Calculated properties

compound	space group	system	experiment	method	remark	result
trigonal PbGe$_2$SSe$_2$	P$\bar{3}$m1	-	-	LDA	-	D(E) averaged from about 0.2 eV below to about 0.2 eV above E$_F$ 0.012 states/eV per atom
Rb2NaInCl4	P2/m	on the lattice of Rb2NaInBr4	-	r2SCAN	-	mean NN distance 3.220 Å; mean distance between the chlorine site and the 6 closest atoms 3.321 Å
monoclinic Ba$_2$Ga$_4$Se$_3$STe$_4$	Pm	-	-	PBEsol	-	formation energy from the elements -0.92 eV atom⁻¹
BiInSe3	R3m	at 3 GPa	-	r2SCAN+D3(BJ)	-	volume 25.3 Å³ per atom
cubic ErPtBi	F$\bar{4}$3m	+2% isotropic strain within the (001) plane	-	CHGNet 0.3.0 (machine-learned potential)	-	volume 25.5 Å³ per atom
rhombohedral Ti$_3$N$_2$	R$\bar{3}$m	fixed Hf$_3$N$_2$ cell	-	HSE06	-	calculated energy band gap 0.00 eV
cubic BaSi$_2$	-	-1.2% isotropic strain within the (001) plane	BaSi2 (orthorhombic, Pnma): highest zone-centre phonon = 486 cm⁻¹ (film, Raman microscopy)	PBEsol	without LO-TO splitting	maximum zone-center phonon frequency (no LO-TO splitting) 380 cm^-1
monoclinic Be$_2$HgZnTe$_4$	Cm	-	-	PBEsol	-	polycrystalline shear wave velocity 2.019 km s⁻¹; Θ$_D$ (elastic) 225.1 K
monoclinic Rb$_2$TeS$_2$F$_4$	C2/m	-	-	PBEsol	-	effective mass of electrons 1.09 m_0
hexagonal Nb$_2$W$_3$C$_2$N$_3$	P$\bar{6}$m2	-	-	PBEsol	-	formation energy from the elements -0.58 eV atom⁻¹
RbAlTe2	I4/mcm	-	-	SG4	-	formation energy from the elements -0.70 eV atom⁻¹
tetragonal ZrZn$_2$Ge	I4/mmm	-	-	r2SCAN	-	volume 17.3 Å³ per atom
orthorhombic Ti$_5$Al	Cmmm	-	-	PBEsol	-	volume 16.3 Å³ per atom
trigonal MgCu$_2$Se$_2$	P$\bar{3}$m1	-	-	evGW0@PBEsol	-	calculated energy band gap 1.01 eV
monoclinic MgHgZnCdTe$_4$	Cm	(010) in-plane biaxial strain of -3%, no out-of-plane cell relaxation	-	PBEsol+D3	-	strain energy 16.41 meV/atom; mean biaxial stress (tension positive) -2.520 GPa
Sn2Pb4SeSTe4	C2	-	-	PET-OMAD-S (machine-learned potential)	-	maximum phonon frequency at Γ (simulation cell) 148.4 cm^-1
trigonal CdZn$_5$Se$_2$Te$_4$	P3m1	-	-	PBEsol	-	Θ$_D$ (elastic) 219.6 K
hexagonal YCuAs	P$\bar{6}$m2	-	-	r2SCAN	-	calculated energy band gap 0.00 eV
monoclinic Mg$_2$HfO$_4$	C2/m	-0.75% isotropic strain within the (100) plane	-	r2SCAN	-	cell length a 11.05 Å; b 3.277 Å; c lattice constant 5.095 Å; calculated density 5.459 g/cc; mean NN distance 1.971 Å; shortest center-to-vertex distance in the Mg coordination polyhedron 1.946 Å
Ti2GaN	R3m	on the lattice of Ti2AlN	-	PBEsol	-	D(E) averaged from about 0.2 eV below to about 0.2 eV above E$_F$ 0.463 states/eV per atom; mean Fermi velocity ⟨v$_F$⟩ 3.302 10⁵ m/s; ħω_p (directional average) 3.494 eV; ω$_p$ (basal plane) 3.842 eV; c-axis unscreened plasma energy 2.667 eV; ρ$_{0λ}$ averaged over transport directions 16.05 10⁻¹⁶ Ω m²
rhombohedral SrTiN$_2$	R$\bar{3}$m	-	-	RPA@r2SCAN	doubtful: it includes the strain energy of another functional's geometry	formation energy from the elements -1.20 eV atom⁻¹
rhombohedral CsIF$_6$	R$\bar{3}$m	-	-	LDA	-	volume 17.9 Å³ per atom
hexagonal Ti$_3$Ir$_2$NiAl$_3$	P$\bar{6}$2m	-	-	optPBE-vdW	-	volume 15.0 Å³ per atom
B4AsP3	Cm	-	-	MS-B86bl	-	volume 12.3 Å³ per atom